Simulation summary

formula; symmetry; case; method; result; experiment
Cu2FeGeSe4; I-42m; on the lattice of Cu2FeSnSe4; DFT (PBEsol); "average DOS within approximately ±0.4 eV of the Fermi level 0.423 states/eV per atom; maximum site-projected spin moment 3.019 μB"; -
Y4ZnP4O; P-43m, no. 215; -; DFT (PBEsol); "lattice parameter a 5.845 Å; ρ_calc 4.664 g/cm^3; average nearest-neighbor distance ⟨d_NN⟩ 2.268 Å"; -
barium manganese cadmium oxide Ba2MnCdO4; P4/mmm, no. 123; (001)-plane biaxial strain: +2.4%; DFT (PBE); "average DOS within approximately ±0.4 eV of the Fermi level 0.146 states/eV per atom; maximum site-projected spin moment 2.679 μB"; -
GeC3O8; C2, no. 5; uniaxially strained by +3% along [100], zero transverse strain; DFT (LDA); theoretical band gap E_g 4.18 eV; -
W2Mo2SeTe7; P3m1, no. 156; -; rev-vdW-DF2; "lattice parameter a 3.516 Å; c lattice constant 27.98 Å; ρ_calc 8.490 g/cm^3; average nearest-neighbor distance ⟨d_NN⟩ 2.710 Å; minimum first-shell coordination distance d_min of Te 2.732 Å; longest center-to-vertex distance in the Te coordination polyhedron 2.746 Å"; -
CaCoSi2O6 pyroxene; -; -; DFT (r2SCAN); cell volume per atom 11.0 Å3/atom; volume 11.09 Å³/atom (diffraction)
PtNiGa2 intermetallic; P4/mmm, no. 123; -; DFT (PBE); lowest optical phonon frequency at Γ (imaginary shown as negative) 51.09 cm-1; -
Nb2Ti2CN; Pm, no. 6; -; DFT (PBE); average DOS within approximately ±0.2 eV of the Fermi level 0.484 states/eV per atom; -